Simulation summary

1. ZrTe (P6̄m2), under uniaxial strain of -2.4% in the [0001] direction: r2SCAN+SOC computed band gap 0.00 eV
2. MgO, -1.5% biaxial strain parallel to (001): hybrid DFT (HSE06) computed band gap 6.60 eV; vs expt.: unstrained MgO (rock salt, Fm-3m): band gap 7.83 eV
3. zinc-blende GaAs (F-43m), -1.5% biaxial strain in the (001) plane: PBE+D3 computed band gap 0.60 eV; vs expt.: unstrained GaAs (sphalerite, F-43m): band gap 1.42 eV (298 K)
4. KBr (Fm3̄m), fixed RbBr cell: HSE06@PBE computed band gap 5.25 eV; vs expt.: unstrained KBr (rock salt, Fm-3m): band gap 7.4 eV (mostly low-temperature values)
5. cubic BN, +1% biaxial strain in (001), no Poisson relaxation: GW (G0W0@PBE) computed band gap 5.86 eV; vs expt.: unstrained BN (zincblende, F-43m): band gap 6.4 eV (300 K)
6. ordered Ga₀.₇₅Al₀.₂₅P (P4̄3m): DFT (PBEsol) computed band gap 1.47 eV
7. Cs₂PbCl₆ (Fm3̄m), fixed Cs₂PtCl₆ cell: HSE06@PBE computed band gap 2.44 eV
8. 2H-SiC (P63mc): GW (G0W0@PBE) computed band gap 3.13 eV; vs expt.: band gap 3.2 eV (2H)
9. Li₂CN₂ (I4/mmm): hybrid DFT (HSE06) computed band gap 4.93 eV
10. hexagonal La₂O₂S: DFT (r2SCAN) computed band gap 3.39 eV
11. rock-salt CaS: GLLB-SC computed band gap 4.55 eV; vs expt.: band gap 4.4 eV
12. NaYS₂ (R3̄m): DFT-LDA computed band gap 2.00 eV; vs expt.: NaYS2 (R-3m): optical gap 4.01 eV (at room temperature, from photoluminescence excitation spectra, on an Eu-doped single crystal)
13. TiAl₂ (Cmcm), fixed TiSi₂ cell: DFT (PBEsol) computed band gap 0.00 eV
14. tetragonal TlInSe₂: hybrid DFT (HSE06) computed band gap 1.24 eV; vs expt.: band gap 1.2 eV (indirect)
15. antifluorite Li2Se (Fm-3m), at 1.5 GPa: DFT (PBEsol) computed band gap 2.78 eV
16. cristobalite-type BAsO₄: HSE06@PBE computed band gap 6.50 eV